Zn2Cd3SSe4 [Imm2], +1.5% biaxial strain in the (001) plane | DFT-HSE06 | cell volume per atom 26.1 Å^3/atom
Sr3VPO8 [R3m] | DFT-HSE06 | cell volume per atom 13.5 Å^3/atom
orthorhombic MgGeN2 [Pna21] | PET-MAD-S 1.6 (machine-learned potential) | cell volume per atom 11.8 Å^3/atom
Zn₂Hg₄Se₃S₃ [P1] | Stillinger-Weber (force field) | cell volume per atom 24.7 Å^3/atom
ZrMoGe₄ [Cmmm] | OFR2 | cell volume per atom 16.3 Å^3/atom
SrInF₆ [Fm3̄m] | DFT (LDA) | cell volume per atom 20.9 Å^3/atom
MnFeF₆ [R3̄] | PET-OMat-S (machine-learned potential) (remark: not the ground state) | cell volume per atom 13.5 Å^3/atom
Fr₂MoOI₅ [I4mm], under uniaxial strain of -1.5% in the [110] direction | r2SCANh (remark: not the ground state) | cell volume per atom 44.0 Å^3/atom
CaMo2O4 [Cmcm] | r2SCAN+D3(BJ) | cell volume per atom 11.2 Å^3/atom
Zr₂PdAl₂ [P4/mbm] | DFT-PBEsol | cell volume per atom 18.1 Å^3/atom
Ba2MgTe2F2 [P-4m2] | PBE0 | cell volume per atom 28.3 Å^3/atom
BaFeSO [P2₁/m] | DFT-PBEsol (remark: doubtful: it relaxed to a cell whose proportions differ from the given one's by over 8%) | cell volume per atom 18.3 Å^3/atom
Mg₂SiO₄ (magnesium orthosilicate) [I4̄2d], at 1.5 GPa | PET-OMAD-S (machine-learned potential) | cell volume per atom 10.9 Å^3/atom [experimental value: Mg2SiO4 (Pnma) at ambient pressure: volume 10.37 Å³/atom (295 K, diffraction)]
CsMgI₃ (cesium magnesium iodide) [P6₃/mmc] | vdW-DF3-opt1 | cell volume per atom 39.1 Å^3/atom
ordered Ga₀.₅Al₀.₅O [R3̄m], under uniaxial strain of -1.2% in the [11̄00] direction | DFT-PBEsol | cell volume per atom 10.3 Å^3/atom
BaAs₂InS₄ [I222] | HISS | cell volume per atom 24.2 Å^3/atom
Sc3InN4 [I4/mmm], at 1.5 GPa | DFT-PBEsol | cell volume per atom 11.5 Å^3/atom
CsPb₂F₅ [I4/mmm] | PET-MAD-S 1.6+D3(BJ) (machine-learned potential) | cell volume per atom 19.1 Å^3/atom
BaIn₂ [Imma] | SevenNet-l3i5 (machine-learned potential) | cell volume per atom 33.8 Å^3/atom
Ca2La2Ir [P4/mmm] | DFT-r2SCAN | cell volume per atom 37.0 Å^3/atom
Zn₄Hg₃S₆Se [R3m], at 1 GPa | PET-OMat-S (machine-learned potential) | cell volume per atom 23.0 Å^3/atom
Pd₃Ag [Cmmm] | DFT-PBEsol | cell volume per atom 15.0 Å^3/atom
As₂Se₃ (arsenic triselenide) [C2/m], under uniaxial strain of +1.5% in the [100] direction | PET-OMat-S+D3(BJ) (machine-learned potential) | cell volume per atom 23.5 Å^3/atom [experimental value: unstrained As2Se3 (C2/m): volume 23.13 Å³/atom (diffraction)]
BeAu₂ [I4/mmm] | DFT-r2SCAN | cell volume per atom 14.3 Å^3/atom